[PBEsol] Ga2ZnZr [No. 123]: line resistivity at 8 nm linewidth and 300 K (square cross-section) = 25.0 μΩ·cm
[HSE06] PbHfO3 [R3c]: computed bandgap energy = 4.1 eV; vs experimental value: PbHfO3 (perovskite, Pbam): band gap = 3.4 eV (optical measurement)
[r2SCAN+rVV10] MgIn2Te4 [Pmn21]: mass density = 5.16 g/cm3, crystal binding energy relative to isolated atoms = 3.05 eV per atom; vs experimental value: MgIn2Te4 (β-Cu2HgI4 type, I-42m): density = 5.39 g/cm³
[r2SCAN+rVV10] Sc4NaSe5 [No. 160]: mass density = 4.67 g/cm3, decomposition energy (negative if stable) = 26 meV/atom, crystal binding energy relative to isolated atoms = 4.98 eV per atom, DOS at EF = 0.52 per eV per atom
[r2SCAN, of the electrons alone] Zn2CaP2 [No. 164]: refractive index n = 3.107, n_max − n_min = 0.066
[HSE06] γ-GeSi2N4: computed minimum vertical gap between the valence and conduction bands = 4.82 eV, mass density = 5.05 g/cm3, decomposition energy (negative if stable) = 78 meV/atom
[PBEsol] OsHfAs [No. 189]: mass density = 15.33 g/cm3, DOS at EF = 0.64 per eV per atom
[phonons at Γ and the response to a field (PBEsol)] AgErTe2 [P-421m]: static permittivity entered in the AMSET transport calculation = 19.3, effective polar phonon frequency in energy units = 17 meV
[r2SCAN] Ga2PtBa4 [No. 164]: mass density = 4.96 g/cm3, decomposition energy (negative if stable) = 7 meV/atom, crystal binding energy relative to isolated atoms = 3.37 eV per atom, DOS at EF = 0.35 per eV per atom
[r2SCAN+rVV10] SnAu2Br6 [No. 70]: εs = 6
[HSE06] GaAgBr4 [No. 88]: computed minimum vertical gap between the valence and conduction bands = 3.74 eV
[Boltzmann equation in PET-MAD, on a structure that the potential relaxed and DFT didn't] CuNa3Ge4 [No. 59], temperature: 300: average κL at room temperature (MLIP, BTE) = 1.55 W/(m·K), κL along the highest-κL direction (BTE, MLIP, 300 K) = 2.11 W/(m·K), smallest eigenvalue of κ_lat (ML potential, phonon BTE, T = 300 K) = 0.88 W/(m·K), highest-to-lowest directional ratio of lattice thermal conductivity κl at room temperature obtained by solving the BTE with a machine learning potential (MLP) = 2.39, isotopically pure mean κL at room temperature (MLIP, BTE) = 1.56 W/(m·K), mean ratio of phonon linewidth to phonon frequency at room temperature from the Boltzmann equation with MLIP force constants = 3.6 %
[r2SCAN+rVV10] TiTl2S3 [No. 63]: computed Kane energy EP of the lowest direct interband transition = 0.00 eV, computed offset of the absorption edge above Eg = 0.46 eV
[r2SCAN with independent particles and r2SCAN's gap, at long wavelengths] RhSbAs [P21/c], gap: own, wavelength: 589, thickness: 500: index of refraction n(λ → ∞) at the independent-particle level = 5.08, Δn(ω→0) in the IPA = 0.476
[r2SCAN+rVV10] calcium (Ca) [No. 194]: mass density = 1.56 g/cm3, decomposition energy (negative if stable) = 2 meV/atom, crystal binding energy relative to isolated atoms = 2.21 eV per atom, DOS at EF = 1.19 per eV per atom; vs experimental value: Ca (Fm-3m): cohesive energy = 178.2 kJ/mol (atomisation enthalpy); Ca (fcc, Fm-3m): density = 1.54 g/cm³ (293 K, macroscopic)
[r2SCAN] Ir4RhFe [No. 47]: volume = 14 A^3/atom
[time-dependent LDA] elpasolite cesium sodium lanthanum bromide [No. 225]: main peak position of the TDDFT energy-loss function = 20.5 eV
[r2SCAN] Al5CoLi [No. 123]: lowest principal value of ρe-ph at room temperature from the r2SCAN functional = 10.21 μΩ·cm, maximum-to-minimum directional resistivity ratio from the r²SCAN functional = 1.11, electron-phonon resistivity at 77 K in the Ziman approximation = 0.89 μΩ·cm, temperature coefficient of the phonon-limited resistivity at room temperature in r2SCAN = 0.41 % per K, Drude momentum relaxation time at room temperature calculated with r²SCAN = 18.0 fs, intraband plasma energy at the r2SCAN level = 5.07 eV
[r2SCAN] hafnium oxide (HfO2) [No. 62]: volume = 14 A^3/atom; vs experimental value: HfO2 (P21/c): volume = 11.53 Å³/atom (diffraction)
[PBEsol] Tl3Sr [No. 194]: line resistivity at 8 nm linewidth and 300 K (square cross-section) = 44.4 μΩ·cm
[phonons alone in PBEsol, at 300 K] thorium monoantimonide (ThSb) [No. 225]: electron mean free path λ (300 K) = 7.6 nm
[r2SCAN+rVV10] Pb2PoSe [No. 166]: εs = 472
[r2SCAN] HfKSe2 [No. 166]: E_form = -1.5 eV per atom
[r2SCAN] IrSrGe3 [No. 107]: lowest principal value of ρe-ph at room temperature from the r2SCAN functional = 21.67 μΩ·cm, maximum-to-minimum directional resistivity ratio from the r²SCAN functional = 1.53, electron-phonon resistivity at 77 K in the Ziman approximation = 4.90 μΩ·cm, temperature coefficient of the phonon-limited resistivity at room temperature in r2SCAN = 0.355 % per K, Drude momentum relaxation time at room temperature calculated with r²SCAN = 10.3 fs, intraband plasma energy at the r2SCAN level = 4.10 eV
[r2SCAN+rVV10] BiHfCl6 [P-1]: net magnetic moment μ = 0.0 Bohr magnetons per atom
[r2SCAN] Pd3Mg2Sr [No. 191]: net magnetic moment μ = 0.0 Bohr magnetons per atom
[r2SCAN+rVV10] HfMgF6 [No. 148] (remark: without LO-TO splitting): highest optical phonon frequency at Γ = 645 cm^-1
[r2SCAN] Zn15Cu8Te6 [No. 115]: E_form = -0.2 eV per atom
[r2SCAN+U] P3-sodium cobalt oxide: mass density = 5.02 g/cm3, decomposition energy (negative if stable) = 35 meV/atom
[r2SCAN] iodosodalite (Al3Na4Si3O12I): mass density = 2.62 g/cm3, decomposition energy (negative if stable) = -28 meV/atom, crystal binding energy relative to isolated atoms = 5.68 eV per atom
[r2SCAN] Lu2OsPt [Fm-3m]: E_form = -0.8 eV per atom
[HSE06] TiBa2GeO6 [No. 225]: computed bandgap energy = 4.1 eV